First-principles data

Zr₅NbC₅ (C2/m) by DFT (r2SCAN) => a 10.40 Å, cell parameter along the b axis 4.664 Å, cell parameter along the c axis 6.608 Å, mass density 6.649 g/cm^3, mean nearest-neighbour distance 2.275 Å, lattice parameter β (conventional cell) 108.4 deg
PtPdV₆Si₄ (Pm), -3% [010] uniaxial strain by DFT (r2SCAN) => a 5.395 Å, cell parameter along the b axis 3.915 Å, cell parameter along the c axis 7.629 Å, mass density 7.430 g/cm^3, mean nearest-neighbour distance 2.463 Å, minimum distance from Pd to its nearest neighbors 2.504 Å
HfZrTi₂S₄Se₄ (C2/m) by rev-vdW-DF2 => a 24.37 Å, cell parameter along the b axis 3.576 Å, cell parameter along the c axis 6.188 Å, mass density 5.155 g/cm^3, mean nearest-neighbour distance 2.555 Å, lattice parameter β (conventional cell) 104.7 deg
Co₂Cu₅ (R3̄m) by DFT (PBEsol) => a 2.493 Å, cell parameter along the c axis 43.14 Å, mass density 9.344 g/cm^3, mean nearest-neighbour distance 2.461 Å
Mg₂SiO₄ (P3̄m1) by hybrid DFT (HSE06) => a 5.941 Å, cell parameter along the c axis 4.775 Å, mass density 3.201 g/cm^3, mean nearest-neighbour distance 1.767 Å; vs expt.: Mg2SiO4 (forsterite, Pnma): density 3.22 g/cm³ (theoretical density)
C₁₄H₁₈Br₂I₂N₂ (P1̄) by DFT (r2SCAN) (remark: doubtful) => a 7.749 Å; vs expt.: a = 7.578, b = 8.261, c = 8.58 Å (single crystal, 120 K, single-crystal X-ray diffraction, on the paper's own axes)
Fe₂Si (P3̄m1), ferromagnetic configuration by DFT (PBEsol) => a 3.885 Å, cell parameter along the c axis 4.777 Å, mass density 7.435 g/cm^3, mean nearest-neighbour distance 2.360 Å; vs expt.: Fe2Si (P-3m1): a = 3.978, c = 5.069 Å (single crystal, single-crystal X-ray diffraction); Fe2Si (phase not stated): density 7 g/cm³
HgSnSeTe (P63mc), at 4.5 GPa by r²SCAN+rVV10 => a 4.059 Å, cell parameter along the c axis 16.16 Å, mass density 7.572 g/cm^3, mean nearest-neighbour distance 2.691 Å, minimum distance from Hg to its nearest neighbors 2.607 Å, distance from mercury to the furthest atom in its first coordination sphere 2.698 Å
Mg₂CdHgTe₄ (I4̄), -3% biaxial strain parallel to (001) by hybrid DFT (HSE06) => a 6.306 Å, cell parameter along the c axis 13.55 Å, mass density 5.375 g/cm^3, mean nearest-neighbour distance 2.786 Å, minimum distance from Mg to its nearest neighbors 2.773 Å, distance from magnesium to the furthest atom in its first coordination sphere 2.774 Å
PbFCl-type GdOCl, -3% [001] uniaxial strain by DFT (PBEsol) => a 3.941 Å, cell parameter along the c axis 6.443 Å, mass density 6.928 g/cm^3, mean nearest-neighbour distance 2.482 Å, minimum distance from Cl to its nearest neighbors 2.912 Å, distance from chlorine to the furthest atom in its first coordination sphere 3.941 Å; vs expt.: unstrained GdOCl (P4/nmm): a = 3.95, c = 6.672 Å (powder X-ray diffraction)
Hf₂NiCu₃AlGa (P3m1), +1.5% biaxial strain parallel to (0001) by DFT (r2SCAN) => a 4.201 Å, cell parameter along the c axis 15.67 Å, mass density 9.749 g/cm^3, mean nearest-neighbour distance 2.531 Å, minimum distance from Ga to its nearest neighbors 2.493 Å, distance from gallium to the furthest atom in its first coordination sphere 2.556 Å
dolomite CaMgC2O6 (R-3) by DFT (r2SCAN) => a 4.810 Å, cell parameter along the c axis 15.94 Å, mass density 2.877 g/cm^3, mean nearest-neighbour distance 1.474 Å; vs expt.: a = 4.807, c = 16.003 Å (dolomite, single crystal), density 2.9 g/cm³ (dolomite, 298 K, approximate)
YScO₄ (Cm), -0.5% biaxial strain parallel to (001) by hybrid DFT (HSE06) => a 6.658 Å, cell parameter along the b axis 3.525 Å, cell parameter along the c axis 5.979 Å, mass density 4.708 g/cm^3, mean nearest-neighbour distance 1.915 Å, minimum distance from O to its nearest neighbors 1.444 Å
Ca₃LaRh₄Sn₈ (Cm), under 3 GPa pressure by DFT (r2SCAN) => a 8.728 Å, cell parameter along the b axis 14.76 Å, cell parameter along the c axis 5.838 Å, mass density 7.714 g/cm^3, mean nearest-neighbour distance 2.782 Å, minimum distance from La to its nearest neighbors 3.004 Å
Cu₄ScInAl₂S₄Se₄ (C2), +2% biaxial strain parallel to (100) by DFT (r2SCAN) => a 7.719 Å, cell parameter along the b axis 11.37 Å, cell parameter along the c axis 7.911 Å, mass density 4.362 g/cm^3, mean nearest-neighbour distance 2.353 Å, minimum distance from Al to its nearest neighbors 2.296 Å
Ba2RuPbS6 (P4/mmm), at 2 GPa by DFT (r2SCAN) => a 4.960 Å, cell parameter along the c axis 9.948 Å, mass density 5.260 g/cm^3, mean nearest-neighbour distance 2.611 Å, minimum distance from Ru to its nearest neighbors 2.288 Å, distance from ruthenium to the furthest atom in its first coordination sphere 2.480 Å
Hf₂Ti₂NbN₅ (R3̄m), +1.2% biaxial strain parallel to (0001) by DFT (r2SCAN) => a 3.154 Å, cell parameter along the c axis 37.61 Å, mass density 9.469 g/cm^3, mean nearest-neighbour distance 2.194 Å, minimum distance from N to its nearest neighbors 2.138 Å, distance from nitrogen to the furthest atom in its first coordination sphere 2.261 Å
Ga₂ScAl₃N₄P₂ (Cm), -1% biaxial strain parallel to (001) by hybrid DFT (HSE06) => a 17.51 Å, cell parameter along the b axis 3.425 Å, cell parameter along the c axis 5.656 Å, mass density 3.752 g/cm^3, mean nearest-neighbour distance 1.995 Å, minimum distance from Sc to its nearest neighbors 2.057 Å
RbSc₅Te₈ (C2/m), +1% [100] uniaxial strain by DFT (r2SCAN) => a 21.74 Å, cell parameter along the b axis 4.179 Å, cell parameter along the c axis 10.32 Å, mass density 4.875 g/cm^3, mean nearest-neighbour distance 2.966 Å, minimum distance from Rb to its nearest neighbors 3.900 Å; vs expt.: RbSc5Te8 (C2/m): a = 21.306, b = 4.139, c = 10.22 Å (on the paper's own axes)
Ru3RhCo6 (P3m1), +4.5% uniaxial strain along [1-100] by DFT (PBEsol) => a 2.672 Å, cell parameter along the c axis 19.90 Å, mass density 10.56 g/cm^3, mean nearest-neighbour distance 2.468 Å, minimum distance from Rh to its nearest neighbors 2.560 Å, distance from rhodium to the furthest atom in its first coordination sphere 2.672 Å
Mo₂WVSe₅Te₃ (Pm), under 6 GPa pressure by r²SCAN+D3(BJ) => a 5.760 Å, cell parameter along the b axis 3.326 Å, cell parameter along the c axis 12.60 Å, mass density 8.282 g/cm^3, mean nearest-neighbour distance 2.526 Å, minimum distance from V to its nearest neighbors 2.440 Å
Al₆NP₄As (P3m1), under 6 GPa pressure by hybrid DFT (HSE06) => a 3.696 Å, cell parameter along the c axis 18.26 Å, mass density 2.880 g/cm^3, mean nearest-neighbour distance 2.217 Å, minimum distance from Al to its nearest neighbors 1.862 Å, distance from aluminum to the furthest atom in its first coordination sphere 2.377 Å
PrRhNiSnSb (P4/nmm) by DFT (PBEsol) => a 4.312 Å, cell parameter along the c axis 10.56 Å, mass density 9.180 g/cm^3, mean nearest-neighbour distance 2.659 Å
CrPtPdNi (P2/m), -1.6% biaxial strain in the (010) plane by DFT (PBEsol) => a 4.448 Å, cell parameter along the b axis 2.732 Å, cell parameter along the c axis 4.571 Å, mass density 13.08 g/cm^3, mean nearest-neighbour distance 2.597 Å, minimum distance from Pt to its nearest neighbors 2.597 Å
Zr5Ru4Co (P4/mmm), at 3 GPa by DFT (r2SCAN) => a 3.237 Å, cell parameter along the c axis 16.00 Å, mass density 9.105 g/cm^3, mean nearest-neighbour distance 2.786 Å, minimum distance from Zr to its nearest neighbors 2.751 Å, distance from zirconium to the furthest atom in its first coordination sphere 3.237 Å
Sc2VAsO8 (Amm2) by hybrid DFT (HSE06) => a 6.646 Å, cell parameter along the b axis 5.608 Å, cell parameter along the c axis 8.407 Å, mass density 3.644 g/cm^3, mean nearest-neighbour distance 1.747 Å, minimum distance from O to its nearest neighbors 1.648 Å
ZnSe (P4₂/mnm) by hybrid DFT (HSE06) => a 6.940 Å, cell parameter along the c axis 4.049 Å, mass density 4.917 g/cm^3, mean nearest-neighbour distance 2.445 Å, minimum distance from Zn to its nearest neighbors 2.445 Å, distance from zinc to the furthest atom in its first coordination sphere 2.502 Å; vs expt.: ZnSe (zincblende, F-43m): density 5.27 g/cm³
ZrSnTe₁₀ (Amm2) by r²SCAN+rVV10 => a 14.11 Å, cell parameter along the b axis 3.944 Å, cell parameter along the c axis 15.04 Å, mass density 5.899 g/cm^3, mean nearest-neighbour distance 2.877 Å, minimum distance from Te to its nearest neighbors 2.728 Å
C3H2F6O4S2 (P21), at 4 GPa by HSE06+D3 => a 4.767 Å, cell parameter along the b axis 8.606 Å, cell parameter along the c axis 8.714 Å, mass density 2.629 g/cm^3, mean nearest-neighbour distance 1.313 Å, minimum distance from S to its nearest neighbors 1.409 Å; vs expt.: C3H2F6O4S2 (P21): a = 5.429, b = 9.24, c = 9.298 Å (294 K, X-ray diffraction, on the paper's own axes)
Si₃Ge₆C (R3m), -1% [0001] uniaxial strain by DFT (r2SCAN) => a 3.832 Å, cell parameter along the c axis 46.41 Å, mass density 4.492 g/cm^3, mean nearest-neighbour distance 2.265 Å, minimum distance from Ge to its nearest neighbors 2.286 Å, distance from germanium to the furthest atom in its first coordination sphere 2.438 Å
Ag5F4I (I4/m), +1.5% biaxial strain in the (001) plane by hybrid DFT (HSE06) => a 8.219 Å, cell parameter along the c axis 5.417 Å, mass density 6.737 g/cm^3, mean nearest-neighbour distance 2.380 Å, minimum distance from I to its nearest neighbors 2.709 Å, distance from iodine to the furthest atom in its first coordination sphere 2.857 Å
L12 FePd₃, AFM stacking of FM (001) layers by DFT (r2SCAN) => a 3.863 Å, mass density 10.80 g/cm^3, mean nearest-neighbour distance 2.724 Å; vs expt.: FePd3 (Pm-3m): a = 3.849 Å